Simulation summary

| Crystal | Symmetry | Case | lab value | Theory | Remark | Result |
|---|---|---|---|---|---|---|
| rock-salt AgBr | No. 225 | - | zone-centre TO phonon 80 cm⁻¹ (infrared reflectivity oscillator fit) | MS2 | - | TO(Γ) frequency 81.0 1/cm |
| Ba2YInTe5 | Cmc21 | - | volume 35.49 Å³/atom (153 K, diffraction) | rev-vdW-DF2 | - | V/N 36 Å^3/atom |
| spinel CdCr₂Se₄ | - | - | saturation moment per atom 0.771 μB (spinel, 4 K) | BLYP | - | net magnetization 0.9 μB/atom |
| cubic HgCr₂S₄ | No. 227 | - | optical gap 1.4 eV (spinel, 298 K) | DFT-r2SCAN | - | calculated Eg 0.4 eV |
| orthorhombic Ba₂HgS₅ | No. 62 | - | - | vdW-DF2 | - | calculated minimum direct energy gap 1.43 eV |
| double perovskite Ba₂YbTaO₆ | - | - | volume 14.77 Å³/atom (diffraction) | r2SCAN+D4 | - | V/N 15 Å^3/atom |
| 3R-ZrCl₂ | - | - | ZrCl2 (phase not stated): formation enthalpy -502 kJ/mol (298.15 K) | revPBE+D3 | - | formation energy from the elements -1.8 eV atom⁻¹ |
| rock-salt NaCl | - | - | volume 21.99 Å³/atom (293 K, diffraction) | BLYP | - | V/N 24 Å^3/atom |
| scheelite-type CaMoO₄ | - | - | shear modulus 40 GPa (tetragonal, single crystal, 298 K, Hill average of single-crystal constants, adiabatic, ultrasonic pulse), Young's modulus 103 GPa, Poisson's ratio 0.29, C11 145 GPa (tetragonal, single crystal, 298 K), C12 64.8 GPa (single crystal, 293 K), C13 44.8 GPa (single crystal, 293 K) | RPBE | - | modulus of elasticity in shear (isotropic) 27.7 GPa; effective isotropic Young modulus Y 72.2 GPa; ν (polycrystalline) 0.302; elastic modulus C11 110 GPa; elastic modulus C12 38.5 GPa; elastic modulus C13 40.9 GPa |
| orthorhombic Ni₃V₂O₈ | No. 64 | - | - | DFT-PBE | - | formation energy from the elements -1.6 eV atom⁻¹ |
| orthorhombic K₄Nb₆O₁₇ | No. 33 | geometry optimized with r2SCAN | band gap 3.3 eV | G0W0 from HSE06 | - | calculated minimum direct energy gap 5.11 eV |
| TmAu3 | Pmmn | - | a = 5.068, b = 6.03, c = 4.93 Å (diffraction, on the paper's own axes) | DFT (LDA) | - | lattice parameter along the a axis 4.886 angstrom; unit-cell edge length b 5.869 angstrom; unit-cell parameter c 5.027 angstrom |
| triclinic AgBiP₂S₆ | No. 2 | - | - | RPBE | it relaxed far from the starting structure | formation energy from the elements -0.2 eV atom⁻¹ |
| tetragonal AgGaS₂ | - | geometry optimized with r2SCAN | band gap 2.56 eV | TASK | - | calculated minimum direct energy gap 2.44 eV |
| cubic GaSb | - | - | formation enthalpy -42 kJ/mol (298 K, thermochemical tables) | PBE0 | - | formation energy from the elements -0.3 eV atom⁻¹ |
| tetragonal BiOI | - | - | a = 3.99, c = 9.14 Å (PbFCl type) | HSEsol | - | lattice parameter along the a axis 3.951 angstrom; unit-cell parameter c 9.382 angstrom |
| monoclinic BiCdO₂Cl | No. 11 | - | - | PBE0 | - | calculated minimum direct energy gap 4.99 eV |
| Bi2Ge3O9 | P63/m | - | - | optB86b-vdW | - | elastic modulus C33 80.6 GPa; elastic modulus C44 26.3 GPa; elastic modulus C66 42.7 GPa |
| m-GaTe | - | - | - | DFT-r2SCAN | the highest of several in any direction | longitudinal optical phonon frequency at the Γ point 274 1/cm |
| BaTm2ZnO5 | Pnma | on the r2SCAN+rVV10 structure | - | DFT-r2SCAN | - | high-frequency dielectric constant 4.18 |
| cubic Rb₂TeI₆ | - | - | - | r2SCAN+rVV10, corrected for spin-orbit coupling | - | formation energy from the elements -0.9 eV atom⁻¹ |
| 1T-GeI₂ | - | - | band gap 2.59 eV (optical measurement) | DFT-HSE06 | - | calculated Eg 2.7 eV |
| NdAlO₃ perovskite | No. 167 | - | - | HSEsol | 4f levels left out | calculated minimum direct energy gap 5.79 eV |
| ZnSO4·7H2O | P212121 | - | - | revPBE, Reuss's bound, as under hydrostatic pressure | - | compression modulus 15 GPa |